Relaxed structures from a DFT study of Re on Al's site in AlSb (F-43m)

They can include metastable forms and reference structures, such as a clean host or a free molecule. Learned potentials proposed many of the starting structures, and made any amorphous part.

A periodic cell (Al26ReSb27, charge +4), relaxed in DD-RSH-CAM with forces of up to 0.12 eV/Å left:
54
Lattice="9.2372 0 -9.2372 0 9.2372 -9.2372 9.2372 9.2372 0" pbc="T T T"
Sb 10.711 10.718 -17.036
Sb 16.953 16.967 -16.974
Sb 13.857 13.839 -16.932
Al 12.318 9.247 -15.374
Al 12.316 15.396 -15.391
Sb 10.764 7.695 -13.859
Sb 13.864 10.795 -13.859
Sb 16.931 13.848 -13.857
Sb 7.696 10.758 -13.848
Sb 10.78 13.832 -13.847
Sb 13.85 16.919 -13.847
Al 12.312 6.188 -12.322
Al 15.388 9.246 -12.316
Al 9.227 9.253 -12.307
Al 12.308 12.322 -12.295
Al 15.39 15.392 -12.311
Sb 10.77 4.643 -10.78
Sb 7.686 7.673 -10.783
Sb 13.857 7.686 -10.777
Sb 10.771 10.747 -10.772
Sb 4.629 10.771 -10.785
Sb 7.702 13.823 -10.78
Sb 13.854 13.833 -10.761
Sb 17.016 10.734 -10.705
Sb 10.75 16.969 -10.715
Al 6.149 3.097 -9.178
Al 3.109 6.142 -9.172
Al 9.231 6.191 -9.232
Al 12.313 9.25 -9.235
Al 6.164 9.262 -9.248
Al 9.239 12.322 -9.24
Re 9.238 18.427 -9.247
Sb 7.699 4.63 -7.693
Sb 4.627 7.707 -7.686
Sb 10.788 7.671 -7.691
Sb 7.701 10.753 -7.7
Sb 13.843 10.755 -7.695
Sb 10.772 13.826 -7.698
Al 3.095 3.096 -6.156
Al 0.034 6.15 -6.151
Al 9.25 9.257 -6.168
Al 6.175 12.334 -6.171
Al 6.14 0.026 -6.14
Al 9.185 3.107 -6.136
Al 6.155 6.184 -6.146
Sb 4.613 4.624 -4.619
Sb 7.698 7.701 -4.617
Sb 10.784 10.762 -4.628
Al 3.104 0.04 -3.103
Al 0.049 3.111 -3.098
Al 6.156 3.102 -3.102
Al 9.195 6.15 -3.095
Al 3.09 3.119 -0.052
Al 6.147 6.145 -0.04

A periodic cell (Al26ReSb27, charge -4), relaxed in DD-RSH-CAM:
54
Lattice="9.2372 0 -9.2372 0 9.2372 -9.2372 9.2372 9.2372 0" pbc="T T T"
Al 12.291 12.281 -18.423
Al 15.503 15.455 -18.389
Sb 17.158 17.147 -17.165
Sb 13.875 13.874 -16.953
Sb 10.924 10.746 -16.776
Al 18.386 15.445 -15.518
Al 15.485 18.44 -15.495
Al 9.301 12.297 -15.41
Al 15.383 12.332 -15.369
Al 12.345 15.383 -15.392
Sb 10.77 7.634 -13.895
Sb 7.702 10.789 -13.869
Sb 10.79 13.886 -13.85
Sb 16.929 13.914 -13.864
Sb 13.859 17.014 -13.871
Sb 13.882 10.767 -13.844
Al 12.29 6.136 -12.3
Al 9.262 9.226 -12.349
Al 6.188 12.317 -12.297
Al 12.356 12.331 -12.343
Al 18.373 12.275 -12.323
Al 15.386 15.409 -12.336
Al 12.232 18.444 -12.252
Al 9.332 15.458 -12.235
Sb 10.76 4.555 -10.795
Sb 13.876 7.649 -10.768
Sb 7.701 7.721 -10.782
Sb 16.922 10.64 -10.83
Sb 4.612 10.787 -10.783
Sb 10.802 10.795 -10.807
Sb 7.709 13.912 -10.782
Sb 13.86 13.907 -10.783
Sb 10.565 17.144 -10.584
Al 15.426 12.268 -9.36
Al 9.229 6.12 -9.259
Al 12.336 9.225 -9.268
Al 9.236 12.328 -9.255
Al 12.206 15.449 -9.337
Re 9.325 0.385 -9.179
Al 6.141 9.23 -9.225
Sb 7.697 4.555 -7.727
Sb 4.59 7.643 -7.717
Sb 10.778 7.687 -7.715
Sb 7.68 10.8 -7.689
Sb 13.873 10.789 -7.726
Sb 10.777 13.892 -7.715
Al 6.185 6.135 -6.204
Al 9.221 9.228 -6.16
Al 12.306 12.312 -6.197
Al 3.149 9.168 -6.092
Sb 4.621 4.612 -4.63
Sb 7.717 7.652 -4.622
Sb 10.772 10.794 -4.631
Al 6.15 9.199 -3.106

A periodic cell (Al26ReSb27, charge -4), relaxed in DD-RSH-CAM:
54
Lattice="9.2372 0 -9.2372 0 9.2372 -9.2372 9.2372 9.2372 0" pbc="T T T"
Al 12.312 12.301 -18.423
Al 15.473 15.454 -18.413
Sb 17.14 17.092 -17.143
Sb 13.876 13.887 -16.947
Sb 10.909 10.762 -16.801
Al 18.411 15.448 -15.48
Al 15.481 18.435 -15.493
Al 9.3 12.309 -15.402
Al 15.38 12.321 -15.383
Al 12.341 15.399 -15.391
Sb 10.779 7.666 -13.872
Sb 7.71 10.786 -13.878
Sb 13.873 10.785 -13.851
Sb 16.938 13.895 -13.877
Sb 13.86 17.013 -13.871
Sb 10.789 13.889 -13.849
Al 9.258 9.224 -12.342
Al 6.176 12.307 -12.31
Al 12.346 12.322 -12.342
Al 18.387 12.281 -12.32
Al 15.381 15.407 -12.343
Al 9.311 15.453 -12.261
Al 12.235 18.438 -12.255
Sb 10.76 4.571 -10.785
Sb 7.702 7.716 -10.783
Sb 13.876 7.672 -10.792
Sb 16.925 10.665 -10.822
Sb 4.606 10.785 -10.778
Sb 10.791 10.794 -10.796
Sb 7.702 13.892 -10.79
Sb 13.851 13.895 -10.779
Sb 10.579 17.095 -10.602
Al 9.236 6.128 -9.254
Al 12.34 9.22 -9.268
Al 9.238 12.321 -9.253
Al 15.422 12.275 -9.346
Al 12.242 15.453 -9.315
Re 9.315 0.313 -9.18
Al 6.145 9.226 -9.228
Sb 7.706 4.573 -7.729
Sb 4.611 7.672 -7.707
Sb 10.778 7.703 -7.715
Sb 7.693 10.799 -7.7
Sb 13.876 10.79 -7.728
Sb 10.781 13.883 -7.709
Al 6.181 6.124 -6.195
Al 9.222 9.221 -6.156
Al 12.31 12.303 -6.188
Al 3.14 9.191 -6.103
Sb 4.621 4.613 -4.631
Sb 7.699 7.672 -4.622
Sb 10.765 10.792 -4.623
Al 3.062 6.123 -3.068
Al 6.148 9.223 -3.111

A periodic cell (Al26ReSb27, charge -3, net moment 1 μB), relaxed in DD-RSH-CAM:
54
Lattice="9.2372 0 -9.2372 0 9.2372 -9.2372 9.2372 9.2372 0" pbc="T T T"
Al 12.315 12.312 -18.417
Al 15.477 15.451 -18.398
Sb 17.147 17.077 -17.137
Sb 13.873 13.89 -16.934
Sb 10.912 10.796 -16.784
Al 18.398 15.436 -15.467
Al 15.489 18.409 -15.485
Al 9.287 12.315 -15.388
Al 15.378 12.334 -15.37
Al 12.345 15.399 -15.37
Sb 10.761 7.657 -13.865
Sb 7.695 10.781 -13.874
Sb 13.862 17.011 -13.851
Sb 13.868 10.767 -13.843
Sb 10.784 13.888 -13.841
Sb 16.943 13.877 -13.847
Al 12.302 6.148 -12.291
Al 9.245 9.237 -12.332
Al 15.404 9.254 -12.312
Al 6.166 12.301 -12.301
Al 12.341 12.333 -12.331
Al 18.393 12.27 -12.284
Al 15.375 15.395 -12.332
Al 9.31 15.444 -12.245
Al 12.226 18.412 -12.23
Sb 10.765 4.58 -10.775
Sb 7.696 7.699 -10.776
Sb 13.886 7.676 -10.768
Sb 16.965 10.642 -10.763
Sb 4.593 10.779 -10.773
Sb 10.787 10.787 -10.779
Sb 7.691 13.887 -10.783
Sb 13.861 13.877 -10.76
Sb 10.567 17.077 -10.584
Al 15.435 12.265 -9.325
Al 12.235 15.442 -9.313
Al 9.238 6.136 -9.232
Al 6.139 9.236 -9.226
Al 12.345 9.235 -9.24
Al 9.238 12.345 -9.236
Re 9.347 0.292 -9.135
Sb 7.695 4.578 -7.707
Sb 4.6 7.661 -7.711
Sb 10.782 7.698 -7.692
Sb 7.694 10.787 -7.688
Sb 13.89 10.785 -7.699
Sb 10.786 13.881 -7.686
Al 6.176 6.149 -6.176
Al 12.309 12.299 -6.169
Al 3.115 9.195 -6.111
Al 9.232 9.233 -6.131
Sb 4.618 4.613 -4.619
Sb 7.704 7.673 -4.593
Sb 10.775 10.786 -4.592

A periodic cell (Al26ReSb27, charge +4, net moment 2 μB), relaxed in DD-RSH-CAM:
54
Lattice="9.2372 0 -9.2372 0 9.2372 -9.2372 9.2372 9.2372 0" pbc="T T T"
Sb 10.72 10.76 -16.999
Sb 13.854 13.823 -16.932
Sb 16.929 16.932 -16.928
Al 12.315 9.253 -15.395
Al 12.315 15.389 -15.395
Sb 10.773 7.706 -13.857
Sb 13.856 10.783 -13.855
Sb 10.78 13.825 -13.858
Sb 16.935 13.831 -13.852
Sb 13.857 16.907 -13.854
Sb 7.689 10.774 -13.842
Al 6.162 6.151 -12.313
Al 12.319 6.196 -12.325
Al 9.219 9.26 -12.311
Al 15.394 9.251 -12.316
Al 12.304 12.323 -12.3
Sb 10.781 4.646 -10.783
Sb 7.689 7.671 -10.783
Sb 13.856 7.698 -10.777
Sb 10.77 10.741 -10.77
Sb 4.637 10.775 -10.786
Sb 7.702 13.828 -10.776
Sb 13.858 13.83 -10.775
Sb 10.793 16.933 -10.772
Sb 16.98 10.778 -10.723
Al 6.164 9.261 -9.251
Al 6.145 3.104 -9.165
Al 3.111 6.133 -9.176
Al 9.235 6.191 -9.238
Al 12.311 9.256 -9.223
Al 9.237 12.326 -9.236
Re 9.227 18.406 -9.247
Sb 7.694 4.646 -7.688
Sb 4.623 7.706 -7.695
Sb 10.785 7.665 -7.69
Sb 7.706 10.742 -7.702
Sb 13.836 10.77 -7.687
Sb 10.773 13.828 -7.697
Al 9.253 9.256 -6.161
Al 6.175 12.323 -6.168
Al 6.127 0.05 -6.128
Al 3.085 3.098 -6.149
Al 9.179 3.102 -6.149
Al 0.051 6.135 -6.131
Al 6.154 6.196 -6.148
Sb 4.615 4.629 -4.621
Sb 7.704 7.699 -4.613
Sb 10.785 10.769 -4.631
Al 3.112 0.05 -3.107
Al 0.064 3.102 -3.09
Al 6.149 3.107 -3.09
Al 9.198 6.138 -3.1
Al 3.087 3.105 -0.065
Al 6.131 6.135 -0.049

A periodic cell (Al26ReSb27, net moment 2 μB), relaxed in DD-RSH-CAM:
54
Lattice="9.2372 0 -9.2372 0 9.2372 -9.2372 9.2372 9.2372 0" pbc="T T T"
Sb 17.008 16.995 -17.009
Sb 10.833 10.707 -16.861
Sb 13.861 13.869 -16.941
Al 9.252 6.184 -15.4
Al 9.252 12.301 -15.382
Al 12.321 15.399 -15.394
Sb 13.854 10.808 -13.856
Sb 16.939 13.868 -13.86
Sb 13.857 16.951 -13.852
Sb 10.786 7.694 -13.833
Sb 7.703 10.778 -13.848
Sb 10.779 13.872 -13.847
Al 6.157 6.16 -12.312
Al 9.241 9.237 -12.306
Al 6.162 12.315 -12.315
Al 12.312 12.325 -12.308
Sb 10.77 4.585 -10.762
Sb 7.703 7.694 -10.772
Sb 13.84 7.693 -10.78
Sb 16.886 10.679 -10.845
Sb 4.622 10.779 -10.775
Sb 10.777 10.785 -10.77
Sb 7.695 13.866 -10.781
Sb 13.852 13.864 -10.765
Sb 10.695 16.997 -10.711
Re 9.242 0.127 -9.231
Al 9.237 6.141 -9.235
Al 3.061 6.185 -9.229
Al 15.408 6.181 -9.244
Al 6.162 9.235 -9.238
Al 12.313 9.236 -9.234
Al 3.082 12.29 -9.218
Al 9.235 12.329 -9.238
Al 15.403 12.284 -9.25
Sb 7.709 4.582 -7.705
Sb 4.632 7.694 -7.693
Sb 10.773 7.693 -7.7
Sb 7.696 10.786 -7.703
Sb 13.853 10.78 -7.697
Sb 10.776 13.866 -7.694
Al 6.18 0.01 -6.174
Al 6.166 6.13 -6.175
Al 9.232 9.237 -6.168
Al 6.161 12.326 -6.164
Al 12.311 12.317 -6.16
Al 3.132 9.21 -6.102
Sb 4.618 4.613 -4.619
Sb 7.688 7.691 -4.642
Sb 10.771 10.778 -4.626
Al 3.057 0.012 -3.061
Al 3.069 6.13 -3.063
Al 9.225 6.18 -3.076
Al 6.1 9.204 -3.14
Al 9.232 12.296 -3.08

A periodic cell (Al26ReSb27), relaxed in DD-RSH-CAM with forces of up to 0.11 eV/Å left:
54
Lattice="9.2372 0 -9.2372 0 9.2372 -9.2372 9.2372 9.2372 0" pbc="T T T"
Sb 10.728 10.718 -16.983
Sb 16.969 16.976 -16.966
Sb 13.849 13.855 -16.934
Al 9.246 6.167 -15.388
Al 12.317 9.244 -15.394
Al 9.242 12.302 -15.402
Sb 13.855 10.802 -13.856
Sb 10.778 13.856 -13.861
Sb 13.857 16.957 -13.854
Sb 10.787 7.701 -13.846
Sb 7.707 10.784 -13.84
Sb 16.938 13.856 -13.848
Al 6.159 6.164 -12.315
Al 9.241 9.23 -12.307
Al 15.391 9.243 -12.32
Al 6.165 12.322 -12.308
Al 12.312 12.323 -12.309
Sb 10.782 4.612 -10.78
Sb 7.704 7.691 -10.769
Sb 13.85 7.7 -10.785
Sb 4.631 10.784 -10.769
Sb 10.775 10.782 -10.772
Sb 7.701 13.87 -10.774
Sb 13.864 13.855 -10.772
Sb 16.981 10.72 -10.731
Sb 10.744 16.976 -10.743
Al 6.168 3.063 -9.232
Al 9.238 6.138 -9.236
Al 3.082 6.166 -9.227
Al 15.392 6.166 -9.242
Al 6.163 9.23 -9.234
Al 12.312 9.229 -9.239
Al 3.07 12.301 -9.235
Al 9.236 12.323 -9.237
Re 9.234 18.448 -9.239
Sb 7.695 4.612 -7.691
Sb 4.625 7.701 -7.688
Sb 10.771 7.691 -7.703
Sb 7.698 10.782 -7.701
Sb 13.844 10.781 -7.704
Sb 10.773 13.868 -7.7
Al 6.164 0.034 -6.159
Al 6.156 6.145 -6.157
Al 12.318 6.166 -6.156
Al 9.232 9.23 -6.165
Al 6.164 12.324 -6.161
Al 12.309 12.32 -6.165
Sb 4.618 4.608 -4.619
Sb 7.688 7.7 -4.625
Sb 10.768 10.782 -4.632
Al 3.075 0.034 -3.075
Al 3.081 6.146 -3.078
Al 9.232 6.167 -3.085
Al 9.239 12.302 -3.07

A periodic cell (Al26ReSb27, charge -2, net moment 2 μB), relaxed in DD-RSH-CAM:
54
Lattice="9.2372 0 -9.2372 0 9.2372 -9.2372 9.2372 9.2372 0" pbc="T T T"
Al 12.296 12.314 -18.427
Sb 17.072 16.952 -17.061
Sb 10.772 10.764 -16.927
Sb 13.855 13.868 -16.932
Al 15.473 18.42 -15.471
Al 12.3 9.266 -15.405
Al 9.281 12.318 -15.409
Al 15.382 12.321 -15.381
Al 12.337 15.405 -15.377
Sb 10.774 7.684 -13.879
Sb 7.701 10.78 -13.884
Sb 13.856 10.765 -13.855
Sb 10.784 13.868 -13.858
Sb 16.93 13.871 -13.852
Sb 13.855 17.004 -13.855
Al 12.313 6.168 -12.308
Al 9.24 9.234 -12.339
Al 15.412 9.266 -12.302
Al 6.154 12.286 -12.316
Al 12.331 12.321 -12.328
Al 18.43 12.317 -12.301
Al 9.272 15.391 -12.283
Al 15.376 15.408 -12.333
Al 12.237 18.42 -12.241
Sb 10.778 4.616 -10.777
Sb 7.694 7.706 -10.78
Sb 13.887 7.685 -10.772
Sb 4.586 10.778 -10.771
Sb 10.783 10.773 -10.781
Sb 16.945 10.756 -10.778
Sb 7.686 13.845 -10.787
Sb 13.858 13.871 -10.777
Sb 10.639 16.952 -10.65
Al 15.416 12.312 -9.285
Al 12.276 15.397 -9.27
Re 9.24 0.095 -9.234
Al 9.236 6.155 -9.236
Al 6.133 9.233 -9.233
Al 12.342 9.232 -9.24
Al 9.237 12.318 -9.237
Al 6.198 15.396 -9.2
Sb 7.694 4.615 -7.696
Sb 4.588 7.686 -7.7
Sb 10.781 7.705 -7.693
Sb 7.692 10.773 -7.692
Sb 13.889 10.778 -7.703
Sb 10.789 13.842 -7.685
Al 6.162 6.169 -6.164
Al 12.322 12.285 -6.155
Al 9.206 15.392 -6.191
Al 9.233 9.232 -6.134
Sb 4.619 4.617 -4.618
Sb 7.701 7.683 -4.59
Sb 10.771 10.78 -4.59

A periodic cell (Al26ReSb27, charge -1, net moment 3 μB), relaxed in DD-RSH-CAM:
54
Lattice="9.2372 0 -9.2372 0 9.2372 -9.2372 9.2372 9.2372 0" pbc="T T T"
Al 12.3 12.321 -18.45
Sb 17.051 16.885 -17.035
Sb 10.776 10.796 -16.909
Sb 13.847 13.867 -16.935
Al 15.467 18.422 -15.469
Al 12.301 9.263 -15.405
Al 15.377 12.316 -15.393
Al 12.325 15.408 -15.387
Sb 10.778 7.692 -13.872
Sb 7.698 10.771 -13.885
Sb 13.85 10.768 -13.86
Sb 10.78 13.87 -13.858
Sb 16.918 13.869 -13.861
Sb 13.85 16.988 -13.86
Al 12.316 6.164 -12.313
Al 9.237 9.234 -12.335
Al 15.397 9.26 -12.316
Al 6.142 12.277 -12.328
Al 12.32 12.316 -12.33
Al 18.455 12.338 -12.324
Al 9.228 15.373 -12.309
Al 15.375 15.409 -12.331
Al 12.236 18.424 -12.249
Sb 10.775 4.624 -10.777
Sb 7.688 7.706 -10.784
Sb 13.876 7.691 -10.777
Sb 4.581 10.771 -10.775
Sb 10.78 10.771 -10.784
Sb 16.92 10.801 -10.82
Sb 7.678 13.823 -10.794
Sb 13.852 13.864 -10.785
Sb 10.657 16.89 -10.676
Al 15.401 12.322 -9.265
Re 9.224 0.077 -9.245
Al 9.231 6.162 -9.24
Al 6.132 9.233 -9.239
Al 12.331 9.231 -9.243
Al 9.231 12.304 -9.242
Al 6.175 15.375 -9.233
Al 12.292 15.374 -9.242
Sb 7.691 4.623 -7.701
Sb 4.591 7.692 -7.7
Sb 10.775 7.705 -7.698
Sb 7.684 10.771 -7.696
Sb 13.883 10.769 -7.707
Sb 10.787 13.817 -7.687
Al 9.251 3.096 -6.159
Al 6.15 6.162 -6.164
Al 12.326 12.274 -6.151
Al 9.243 15.368 -6.167
Al 9.227 9.232 -6.147
Sb 4.614 4.611 -4.62
Sb 7.688 7.69 -4.607
Sb 10.766 10.77 -4.596

A periodic cell (Al26ReSb27, charge -1, net moment 1 μB), relaxed in DD-RSH-CAM:
54
Lattice="9.2372 0 -9.2372 0 9.2372 -9.2372 9.2372 9.2372 0" pbc="T T T"
Al 12.306 12.298 -18.453
Sb 17.022 16.998 -17.043
Sb 10.807 10.726 -16.892
Sb 13.853 13.864 -16.941
Al 9.253 12.302 -15.397
Al 15.387 12.32 -15.398
Al 15.43 18.446 -15.436
Sb 10.776 7.685 -13.86
Sb 7.689 10.772 -13.865
Sb 13.849 10.792 -13.86
Sb 10.772 13.864 -13.856
Sb 16.932 13.862 -13.861
Sb 13.851 16.958 -13.86
Al 12.304 6.143 -12.311
Al 9.235 9.231 -12.33
Al 6.151 12.299 -12.319
Al 12.312 12.32 -12.322
Al 18.446 12.29 -12.311
Al 9.238 15.403 -12.304
Al 15.384 15.397 -12.325
Al 12.272 18.446 -12.285
Sb 10.763 4.6 -10.773
Sb 7.69 7.703 -10.78
Sb 13.854 7.685 -10.787
Sb 16.916 10.681 -10.803
Sb 4.601 10.772 -10.783
Sb 10.777 10.768 -10.781
Sb 7.689 13.847 -10.784
Sb 13.85 13.86 -10.774
Sb 10.66 16.997 -10.696
Al 15.405 12.285 -9.266
Al 12.28 15.412 -9.254
Re 9.247 0.114 -9.226
Al 9.232 6.156 -9.24
Al 6.138 9.231 -9.238
Al 12.328 9.231 -9.242
Al 9.232 12.308 -9.24
Al 6.176 15.406 -9.231
Sb 7.699 4.601 -7.71
Sb 4.607 7.686 -7.698
Sb 10.774 7.704 -7.701
Sb 7.688 10.768 -7.699
Sb 13.861 10.774 -7.695
Sb 10.775 13.848 -7.698
Al 6.158 6.143 -6.172
Al 12.317 6.16 -6.156
Al 12.315 12.304 -6.16
Al 9.221 15.41 -6.188
Al 3.101 9.229 -6.131
Al 9.229 9.232 -6.149
Sb 4.615 4.612 -4.62
Sb 7.684 7.686 -4.623
Sb 10.777 10.774 -4.616
Al 6.124 9.231 -3.114

A periodic cell (Al26ReSb27, charge +1, net moment 3 μB), relaxed in DD-RSH-CAM:
54
Lattice="9.2372 0 -9.2372 0 9.2372 -9.2372 9.2372 9.2372 0" pbc="T T T"
Sb 10.828 10.701 -16.877
Sb 13.859 13.866 -16.934
Sb 16.933 16.968 -16.946
Al 9.244 12.305 -15.383
Sb 13.856 10.818 -13.855
Sb 16.936 13.863 -13.857
Sb 13.856 16.937 -13.853
Sb 10.791 7.7 -13.829
Sb 7.717 10.784 -13.829
Sb 10.781 13.867 -13.849
Al 6.167 6.164 -12.306
Al 9.246 9.231 -12.297
Al 12.309 12.325 -12.306
Sb 10.764 4.591 -10.761
Sb 7.705 7.695 -10.768
Sb 13.826 7.696 -10.792
Sb 16.881 10.681 -10.835
Sb 4.644 10.784 -10.757
Sb 10.775 10.79 -10.774
Sb 7.699 13.866 -10.776
Sb 13.857 13.861 -10.772
Sb 10.767 16.967 -10.778
Re 9.239 0.045 -9.236
Al 9.238 6.147 -9.235
Al 3.092 6.176 -9.197
Al 6.176 9.231 -9.227
Al 12.298 9.23 -9.246
Al 3.085 12.303 -9.235
Al 9.236 12.323 -9.239
Al 15.396 12.297 -9.223
Sb 7.716 4.59 -7.705
Sb 4.646 7.7 -7.681
Sb 10.772 7.694 -7.702
Sb 7.699 10.791 -7.7
Sb 13.829 10.778 -7.71
Sb 10.771 13.865 -7.7
Al 3.074 3.09 -6.162
Al 6.168 6.123 -6.168
Al 12.311 6.164 -6.164
Al 9.227 9.23 -6.178
Al 6.166 12.326 -6.167
Al 6.144 0.074 -6.137
Al 0.035 6.176 -6.143
Al 3.14 9.208 -6.096
Sb 4.618 4.613 -4.619
Sb 7.684 7.696 -4.647
Sb 10.761 10.779 -4.645
Al 3.098 0.076 -3.094
Al 6.162 3.089 -3.075
Al 3.066 6.123 -3.07
Al 9.204 6.169 -3.098
Al 6.091 9.197 -3.147
Al 9.246 12.301 -3.083
Al 6.141 6.17 -0.037

A periodic cell (Al26ReSb27, charge +1, net moment 3 μB), relaxed in HSE06:
54
Lattice="9.2372 0 -9.2372 0 9.2372 -9.2372 9.2372 9.2372 0" pbc="T T T"
Sb 16.946 16.971 -16.956
Sb 10.822 10.696 -16.884
Sb 13.855 13.865 -16.927
Al 9.269 6.175 -15.377
Al 9.242 12.305 -15.382
Sb 13.855 10.819 -13.856
Sb 10.787 13.865 -13.854
Sb 16.93 13.864 -13.854
Sb 13.858 16.937 -13.853
Sb 10.789 7.7 -13.826
Sb 7.712 10.784 -13.831
Al 6.168 6.168 -12.304
Al 9.243 9.233 -12.296
Al 12.307 12.323 -12.303
Sb 10.766 4.588 -10.763
Sb 7.707 7.695 -10.765
Sb 13.825 7.695 -10.791
Sb 16.889 10.676 -10.826
Sb 4.641 10.784 -10.763
Sb 10.772 10.786 -10.77
Sb 7.705 13.876 -10.772
Sb 13.86 13.862 -10.777
Sb 10.755 16.971 -10.765
Re 9.239 0.05 -9.236
Al 9.238 6.144 -9.236
Al 3.096 6.175 -9.2
Al 6.175 9.233 -9.231
Al 12.299 9.231 -9.243
Al 3.087 12.303 -9.235
Al 9.235 12.324 -9.239
Al 15.395 12.298 -9.225
Sb 7.714 4.588 -7.705
Sb 4.648 7.699 -7.684
Sb 10.768 7.695 -7.705
Sb 7.703 10.786 -7.702
Sb 13.832 10.78 -7.708
Sb 10.767 13.873 -7.705
Al 3.07 3.096 -6.166
Al 6.165 6.12 -6.167
Al 12.31 6.17 -6.165
Al 9.231 9.231 -6.175
Al 6.169 12.323 -6.168
Al 6.147 0.069 -6.141
Al 3.139 9.205 -6.097
Sb 4.617 4.606 -4.618
Sb 7.684 7.695 -4.649
Sb 10.765 10.781 -4.642
Al 3.094 0.069 -3.091
Al 6.166 3.095 -3.07
Al 3.068 6.12 -3.072
Al 9.21 6.169 -3.102
Al 6.092 9.197 -3.146
Al 9.244 12.301 -3.085
Al 6.137 6.17 -0.032

A periodic cell (Al26ReSb27, charge -1, atomic moments summing to 0.6 μB), relaxed in r2SCAN+rVV10:
54
Lattice="9.2372 0 -9.2372 0 9.2372 -9.2372 9.2372 9.2372 0" pbc="T T T"
Sb 17.016 17.005 -17.035
Sb 10.811 10.722 -16.898
Sb 13.862 13.864 -16.944
Al 9.259 12.299 -15.396
Al 12.325 15.395 -15.396
Al 18.458 15.422 -15.42
Al 15.42 18.464 -15.427
Sb 10.778 7.693 -13.858
Sb 7.691 10.782 -13.863
Sb 13.86 10.796 -13.86
Sb 10.774 13.87 -13.858
Sb 16.944 13.861 -13.859
Sb 13.86 16.952 -13.861
Al 12.302 6.146 -12.309
Al 9.239 9.242 -12.328
Al 12.318 12.328 -12.322
Al 15.391 15.391 -12.324
Al 12.294 18.46 -12.296
Sb 10.771 4.589 -10.774
Sb 7.703 7.697 -10.787
Sb 13.853 7.693 -10.79
Sb 16.928 10.682 -10.795
Sb 4.618 10.782 -10.79
Sb 10.777 10.785 -10.781
Sb 7.692 13.869 -10.788
Sb 13.856 13.863 -10.77
Sb 10.68 17.007 -10.7
Al 15.406 12.284 -9.262
Al 12.294 15.425 -9.254
Re 9.255 0.104 -9.223
Al 9.241 6.148 -9.245
Al 15.411 6.182 -9.231
Al 6.161 9.242 -9.249
Al 12.326 9.242 -9.244
Al 3.081 12.293 -9.219
Al 9.241 12.338 -9.242
Sb 7.709 4.593 -7.713
Sb 4.63 7.696 -7.707
Sb 10.783 7.697 -7.707
Sb 7.705 10.784 -7.706
Sb 13.857 10.785 -7.694
Sb 10.783 13.872 -7.695
Al 3.081 3.089 -6.163
Al 6.173 6.146 -6.181
Al 9.249 9.242 -6.162
Al 6.162 12.325 -6.163
Al 3.113 9.225 -6.133
Sb 4.621 4.629 -4.623
Sb 7.702 7.694 -4.638
Sb 10.791 10.783 -4.622
Al 6.16 3.084 -3.084
Al 9.25 6.183 -3.069
Al 6.137 9.227 -3.117
Al 9.219 12.284 -3.077
